PET-MAD-S 1.6 (machine-learned potential) predicts that Mg2Ga2Sn3 [P-1] (remark: doubtful) has a V/N of 23.4 Å3/atom.
DFT-r2SCAN gives RuAl2 [I4/mmm] (-1.5% biaxial strain in the (100) plane) a ΔE vs. the undeformed cell of 7.197 meV per atom and an avg. in-plane stress (+ = tension) of -5.572 GPa.
DFT-r2SCAN predicts that Cu4ZnCdAl2Te8 [Amm2] has a largest Cd–ligand distance in the first coordination shell of 2.794 angstrom.
LAK gives Co7Sn [Fm-3m] a total magnetic moment per atom of 1.54 Bohr magnetons per atom.
In experiments on LaNi5 (P6/mmm), the volume is 14.46 Å³/atom (diffraction). SevenNet-0 (machine-learned potential) predicts that CaCu5-type lanthanum pentanickel [P6/mmm] has a V/N of 14.2 Å3/atom.
DFT-PBEsol gives Mn13Co2 [C2/m] (remark: doubtful) a V/N of 10.5 Å3/atom.
DFT-r2SCAN predicts that Al5InP2As4 [P3m1] (+2% uniaxial strain along [1-100]) has a reciprocal of the direction-averaged inverse hole effective mass of 0.310 m_e, a ΔE vs. the undeformed cell of 3.268 meV per atom and a stress along the uniaxial loading direction (positive for tension) of 2.303 GPa.
DFT-PBEsol predicts that TaRhNi2 [P4/mmm] has a V/N of 12.7 Å3/atom.